With MACE-MPA-0 (machine-learned potential), we obtain for tetragonal Sb2O2Te (I4/mmm) a formation energy of -0.88 eV/atom.

Calculations on Ba3B2Ti3O12 (P-62m) (+0.8% biaxial strain in the (0001) plane) with PET-OMat-S+D3(BJ) (machine-learned potential) yield a volume of 13.1 Å³/atom. As measured, unstrained Ba3B2Ti3O12 (P-62m) has a volume of 13.03 Å³/atom (diffraction).

Calculations on Ta3Co2Cu (P-3m1) with PET-OMat-S (machine-learned potential) yield a bulk modulus of 188 GPa.

With PET-OMat-S (machine-learned potential), we obtain for hexagonal BiLiSr (P-6m2) an elastic constant C44 of 12.57 GPa, a Poisson's ratio (Hill average) of 0.223, a longitudinal speed of sound in a polycrystal of 3.091 km/s, a transverse speed of sound in a polycrystal of 1.845 km/s and an elastic Debye temperature of 193.7 K.

Calculations on orthorhombic Pd3NbTa (Cmcm) (in the unit cell of TaNbAu3) with PET-OMAD-S (machine-learned potential) (remark: without LO-TO splitting) yield a highest zone-center phonon frequency of 191 cm-1.

With r2SCAN+rVV10, we obtain for rhombohedral Ti2GeO (R3m) a volume of 12.6 Å³/atom.

Calculations on cubic InB3N4 (P-43m) with PBEsol yield a mean electron effective mass of 0.92 m_e.

With PBEsol, we obtain for TiZn2Si (P4/mmm) (+2% biaxial strain in the (001) plane) (remark: without LO-TO splitting) a highest zone-center phonon frequency of 311 cm-1.

With AM05, we obtain for orthorhombic Ni2Ti (Cmcm) a density of states within about 0.4 eV of the Fermi level of 0.860 states/eV per atom.

Calculations on triclinic TlHSiF6 (P1) with PBEsol (remark: doubtful) yield a lattice constant b of 5.273 Å and a lattice constant c of 5.638 Å.

Calculations on trigonal GaB2NP2 (P3m1) with SCAN yield a computed band gap of 1.39 eV.

With PBEsol, we obtain for Cs2MoOBr5 (I4mm) (+1.5% biaxial strain in the (001) plane) (remark: without LO-TO splitting) a highest zone-center phonon frequency of 961 cm-1.

With PET-OMAD-S (machine-learned potential), we obtain for tetragonal Sn3RuLa (I4mm) a shear modulus (Hill average) of 15.63 GPa, a Young's modulus (Hill average) of 44.05 GPa, an elastic constant C11 of 102.5 GPa, an elastic constant C12 of 70.60 GPa, an elastic constant C13 of 65.62 GPa and an elastic constant C33 of 118.3 GPa.

With revTPSS, we obtain for rhombohedral SnBaF6 (R-3m) (remark: doubtful: it includes the strain energy of another functional's geometry) a formation energy of -3.11 eV/atom.

Calculations on rhombohedral As4Se3 (R-3m) with rev-vdW-DF2 yield a volume of 22.7 Å³/atom.

Calculations on tetragonal Zn2NiCoZr2Sc2 (I4mm) (under an applied pressure of 4 GPa) with WC (remark: doubtful: the average over energy may be far from the value at the Fermi level itself, and can even change the other way) yield a density of states within about 0.2 eV of the Fermi level of 0.825 states/eV per atom.